How well do first-principles methods describe vacancy-ordered double perovskite Rb2TiCl6?

Volume. Calculations give 27.38 Å³/atom with rSCAN, 32.73 Å³/atom with MS-B86bl, 24.22 Å³/atom with LDA, 27.34 Å³/atom with PET-OMat-S+D3(BJ) (machine-learned potential), 26.77 Å³/atom with vdW-DF-cx, 27.62 Å³/atom with r2SCAN, 29.9 Å³/atom with PET-OMat-S (machine-learned potential), 29.9 Å³/atom with PBE, 26.87 Å³/atom with PBEsol, 27.84 Å³/atom with r2SCAN+SOC, 28.86 Å³/atom with HSE06, 27.29 Å³/atom with SCAN, 30.15 Å³/atom with vdW-DF and 29.9 Å³/atom with SevenNet-0 (machine-learned potential). In the lab it is 27.13 Å³/atom (diffraction).

Density. Calculations give 2.883 g/cm³ with r2SCAN, 2.93 g/cm³ with HSEsol, 2.661 g/cm³ with PBE, 2.751 g/cm³ with HSE06, 2.963 g/cm³ with PBEsol and 3 g/cm³ with r2SCAN+rVV10. Measurements give 2.92 g/cm³ (298 K).

Lattice constant a. Calculations give 10.14 Å with HSE06, 9.98 Å with r2SCAN, 9.889 Å with PBEsol and 10.23 Å with PBE. In the lab it is 9.92 Å (K2PtCl6 type) and 9.94 Å (K2PtCl6 type (J1_1)).

Formation energy. Calculations give -2.133 eV/atom with PET-MAD-S 1.6 (machine-learned potential), -2.18 eV/atom with r2SCAN+D3(BJ), -2.013 eV/atom with WC, -1.895 eV/atom with PBEsol+SOC, -2.18 eV/atom with LDA, -1.902 eV/atom with SevenNet-0 (machine-learned potential), -2.124 eV/atom with r2SCAN+SOC, -1.946 eV/atom with HSE06, -2.123 eV/atom with r2SCAN, -1.812 eV/atom with MS-B86bl, -1.866 eV/atom with PBE, -1.895 eV/atom with PBEsol, -1.998 eV/atom with HSEsol and -2.192 eV/atom with r2SCAN+rVV10. Experiment gives -1767 kJ/mol, or -2.035 eV/atom (formation enthalpy) and -1778 kJ/mol, or -2.048 eV/atom (formation enthalpy, powder, 298.15 K, National Bureau of Standards evaluation of solution calorimetry and decomposition pressures).